Calculations on electrons in Ba2ZnB6O12 (P-1, triclinic) with r2SCAN + SOC yield a 600 K Seebeck coefficient when doped to 1e+18 carriers per cubic centimeter of -528 μV/K, a 600 K Seebeck coefficient when doped to 1e+19 carriers per cubic centimeter of -331 μV/K, a 600 K Seebeck coefficient when doped to 1e+20 carriers per cubic centimeter of -149 μV/K and a 600 K Seebeck coefficient when doped to 1e+21 carriers per cubic centimeter of -29 μV/K.
With HSE06 + SOC, we obtain for holes in Li2ZnGeO4 (Pmn21) a 300 K Seebeck coefficient when doped to 1e+18 carriers per cubic centimeter of 714 μV/K, a 300 K Seebeck coefficient when doped to 1e+19 carriers per cubic centimeter of 516 μV/K, a 300 K Seebeck coefficient when doped to 1e+20 carriers per cubic centimeter of 324 μV/K and a 300 K Seebeck coefficient when doped to 1e+21 carriers per cubic centimeter of 158 μV/K.
Calculations on MgGa$_{2}$O$_{4}$ (magnesium gallate) (P4$_{1}$22) with DFT-r2SCAN yield a vib. free energy (50 K) of 75 meV/atom, a vib. free energy (100 K) of 74 meV/atom, a vib. free energy (200 K) of 68 meV/atom, a vib. free energy (298 K) of 56 meV/atom, a vib. free energy (600 K) of -17 meV/atom and a vib. free energy (1000 K) of -167 meV/atom.
Calculations on WMo$_{2}$Te$_{4}$Se$_{2}$ (P3m1) with HSE06 + SOC yield an undoped thermopower S at 600 K with relaxation time inversely proportional to the DOS of -568 μV/K and an undoped thermopower S at 900 K with relaxation time inversely proportional to the DOS of -418 μV/K.
Calculations on Mo 3d in Sr$_{2}$SnMoO$_{6}$ (P2$_{1}$/c) (reference: molybdenum, in space group 229) with DFT-r2SCAN yield a core-level binding energy referenced to the VBM of 228.85 eV, a XPS binding energy shift of 0.95 eV, a core-level binding energy shift due to initial-state effects of 1.33 eV and a final-state contribution to the core-level shift of -0.38 eV.
Calculations on Al3CrS6 (R3) (at 600 K) with DFT-r2SCAN yield a κ$_{lat}$ of 3.5 W/(m K), a lattice thermal conductivity without isotope scattering of 3.5 W/(m K), a lattice thermal conductivity of a polycrystal with 100 nm grains of 2.9 W/(m K), a phonon thermal diffusivity of 1.6 mm²/s, a C$_{V}$ per unit volume of 2.26 MJ/(m³ K) and a heat-capacity-weighted anharmonic linewidth (% of frequency) of 3.2.
Calculations on electron carriers in TaCl$_{4}$ (tantalum tetrachloride) (C2/m) with r2SCAN + SOC (remark: The undoped crystal's own electrons and holes change the coefficient by 10 μV/K or more up to 10¹⁸ per cm³ at 900 K, and the second set's often at heavier doping and lower temperature too. Those values hang on the gap, and on giving electrons and holes the same relaxation time. r2SCAN usually makes a gap too narrow. HSE06 gives these bands a gap of 2.09 eV) yield a 300 K Seebeck coefficient when doped to 1e+18 carriers per cubic centimeter of -627 μV/K, a 300 K Seebeck coefficient when doped to 1e+19 carriers per cubic centimeter of -429 μV/K, a 300 K Seebeck coefficient when doped to 1e+20 carriers per cubic centimeter of -237 μV/K and a 300 K Seebeck coefficient when doped to 1e+21 carriers per cubic centimeter of -79 μV/K.
Calculations on Ag$_{2}$S (silver sulfide) (Cmcm) with DFT-HSE06 yield a clamped-ion dielectric permittivity ε(∞) of 7.38, a refractive index of 2.72, an optical birefringence of 0.236, a sub-bandgap reflectance of 0.213 and an electronic part of the polarisability (α$_{el}$) of 9.93 Å³ per formula unit. Experiment gives Ag2S (P21/c) a refractive index of 3.55 (at 589 nm).
With r2SCAN + SOC, we obtain for hole carriers in KYSiS$_{4}$ (P2$_{1}$) a 300 K Seebeck coefficient when doped to 1e+18 carriers per cubic centimeter of 659 μV/K, a 300 K Seebeck coefficient when doped to 1e+19 carriers per cubic centimeter of 461 μV/K, a 300 K Seebeck coefficient when doped to 1e+20 carriers per cubic centimeter of 267 μV/K and a 300 K Seebeck coefficient when doped to 1e+21 carriers per cubic centimeter of 88 μV/K.
Calculations on Ba$_{2}$Ru$_{3}$O$_{10}$ (C2/m) with DFT-r2SCAN yield a ΔH$_{f}$ of -1.7 eV per atom.
With DFT-r2SCAN, we obtain for Li4Sr3Ge2N6 (C2/m) (at 600 K) a κ$_{lat}$ of 1.5 W/(m K), a lattice thermal conductivity without isotope scattering of 1.5 W/(m K), a lattice thermal conductivity of a polycrystal with 100 nm grains of 1.4 W/(m K), a phonon thermal diffusivity of 0.50 mm²/s, a C$_{V}$ per unit volume of 2.98 MJ/(m³ K) and a heat-capacity-weighted anharmonic linewidth (% of frequency) of 6.8.
With DFT-r2SCAN, we obtain for CaTa$_{2}$O$_{6}$ (calcium metatantalate) (C2/m) (600 K) a median speed of heat-carrying phonons along the lowest-κ direction of 1.5 km s⁻¹ and a κ-weighted median phonon lifetime for transport along the least conductive direction of 5.0 ps.
Calculations on HgIn$_{4}$As$_{4}$Se (R3m) (600 K) with r2SCAN+rVV10 yield a median group velocity of heat-carrying phonons along the direction of highest thermal conductivity of 1.4 km s⁻¹ and a median τ$_{ph}$ (heat carriers, highest-κ direction) of 5.7 ps.
With HSE06 + SOC, we obtain for BaGe$_{2}$As$_{2}$ (P4$_{2}$mc) an intrinsic carrier conc. (T = 600 K) of 3e+16 per cm³ and an intrinsic carrier conc. (T = 900 K) of 6e+17 per cm³.
Calculations on thiospinel NiRh$_{2}$S$_{4}$ with DFT-r2SCAN yield a volume per atom of 16 Å^3/atom.
With r2SCAN + SOC, we obtain for electron carriers in LaInTe$_{2}$ (Amm2) (remark: The undoped crystal's own electrons and holes change the coefficient by 10 μV/K or more up to 10¹⁹ per cm³ at 600 K and up to 10¹⁹ at 900 K, and the second set's often at heavier doping and lower temperature too. Those values hang on the gap, and on giving electrons and holes the same relaxation time. r2SCAN usually makes a gap too narrow. HSE06 gives these bands a gap of 0.41 eV) a 300 K Seebeck coefficient when doped to 1e+18 carriers per cubic centimeter of -430 μV/K, a 300 K Seebeck coefficient when doped to 1e+19 carriers per cubic centimeter of -236 μV/K, a 300 K Seebeck coefficient when doped to 1e+20 carriers per cubic centimeter of -75 μV/K and a 300 K Seebeck coefficient when doped to 1e+21 carriers per cubic centimeter of -34 μV/K.
Calculations on SrNiSi$_{2}$O$_{6}$ (C2/c) with r2SCAN+U yield a closest Si–O contact distance of 1.59 Å, a closest Ni–O contact distance of 2.06 Å and a closest Sr–O contact distance of 2.48 Å.
With DFT-r2SCAN, we obtain for YMoN$_{3}$ (Pmc2$_{1}$) a vib. free energy (50 K) of 72 meV/atom, a vib. free energy (100 K) of 70 meV/atom, a vib. free energy (200 K) of 61 meV/atom, a vib. free energy (298 K) of 45 meV/atom, a vib. free energy (600 K) of -39 meV/atom and a vib. free energy (1000 K) of -205 meV/atom.
Calculations on Ge3O4 (Pbam) (at 600 K) with DFT-r2SCAN yield an intragranular κ$_{lat}$ along the a axis (grain size 100 nm) of 2.5 W/(m K), an intragrain lattice thermal conductivity along b for a grain size of 100 nm of 1.7 W/(m K) and a c-axis lattice thermal conductivity of a single 100 nm grain of 8.0 W/(m K).
Calculations on AgSn2As3 (Cc) with r2SCAN + SOC (remark: The undoped crystal's own electrons and holes change the coefficient by 10 μV/K or more up to 10¹⁹ per cm³ at 300 K, up to 10²⁰ at 600 K and up to 10²⁰ at 900 K, and the second set's often at heavier doping and lower temperature too. Those values, of which some even have their sign reversed, hang on the overlap, and on giving electrons and holes the same relaxation time. r2SCAN can close a real gap. HSE06 gives these bands a gap of 0.04 eV) yield a Seebeck coefficient along the most conductive principal axis at 300 K without doping of 58 μV/K, a Seebeck coefficient along the most conductive principal axis at 600 K without doping of 16 μV/K, a Seebeck coefficient along the most conductive principal axis at 900 K without doping of -12 μV/K, a Seebeck coeff. (intrinsic, 2nd most conductive direction, 300 K) of -70 μV/K, a Seebeck coeff. (intrinsic, 2nd most conductive direction, 600 K) of -102 μV/K and a Seebeck coeff. (intrinsic, 2nd most conductive direction, 900 K) of -107 μV/K.
Calculations on BaPd$_{5}$ (P6/mmm) with DFT-r2SCAN yield an intrinsic resistivity at 300 K of 27 uOhm cm.
With r2SCAN+rVV10, we obtain for GaS (gallium(II) sulfide) (R$\bar{3}$m) (300 K) a κ$_{L}$ along a of 34 W/(m K), a lattice contribution to the b-axis thermal conductivity of 34 W/(m K) and a κ$_{lat}$ (c axis) of 2.8 W/(m K). Measurements on GaS (P63/mmc) find a thermal conductivity of 10 W/(m K) (single crystal, in the basal plane, 295 K, steady-state heat flow).
Calculations on InNb$_{3}$O$_{9}$ (P2$_{1}$) with DFT-r2SCAN yield an ω$_{LO}$,max of 959 cm-1.
With DFT-r2SCAN, we obtain for La$_{2}$CuGaS$_{5}$ (Cmc2$_{1}$) a ΔH$_{f}$ of -1.7 eV per atom.
Calculations on SrAl$_{12}$O$_{19}$ (strontium hexaaluminate) (P6$_{3}$mc) with DFT-r2SCAN yield a theoretical band gap of the nonpolar reference structure of 5.56 eV.
With DFT-r2SCAN, we obtain for tetragonal LaOCl (P4/nmm) (at 600 K) a cutoff frequency for 50% of the phonon heat transport of 79 cm-1 and a cutoff frequency for 90% of the phonon heat transport of 354 cm-1.
Calculations on CsHoZnSe$_{3}$ (Cmcm) with r2SCAN+rVV10 (remark: without LO-TO splitting) yield a maximum zone-center phonon frequency (no LO-TO splitting) of 236 cm-1.
With r2SCAN + SOC, we obtain for electron carriers in wurtzite cadmium selenide (P6$_{3}$mc) a 600 K Seebeck coefficient when doped to 1e+18 carriers per cubic centimeter of -298 μV/K and a 600 K Seebeck coefficient when doped to 1e+19 carriers per cubic centimeter of -128 μV/K.
With DFT-r2SCAN, we obtain for RhAsP (P2$_{1}$/c) (300 K) a median free path of the heat carriers of 140 nm, a median group speed of heat-conducting phonon modes of 3.3 km s⁻¹ and a median phonon lifetime (heat-carrying modes) of 36 ps.
With DFT-r2SCAN, we obtain for BeGeAs2 (I-42d) a temperature derivative of the conduction band minimum energy at 300 K without thermal expansion of -0.18 meV/K, a zero-point renormalization of the conduction band minimum at fixed lattice parameters of -36 meV and a fixed-lattice ΔE$_{CBM}$(300 K) of -72 meV.
With DFT-r2SCAN, we obtain for LaSnSbO6 (P312, trigonal) a volume per atom of 14 Å^3/atom.
With DFT-r2SCAN, we obtain for CuInW$_{2}$O$_{8}$ (C2/c) a maximum phonon frequency of 875 cm-1, an average phonon frequency of 366 cm-1, a Debye temperature from the mean lattice vibrational frequency of 702 K, a largest phonon DOS gap of 24 cm-1, a zero-point vibrational energy of 68.1 meV/atom and a c$_{V}$(298 K) of 0.335 J/(g K).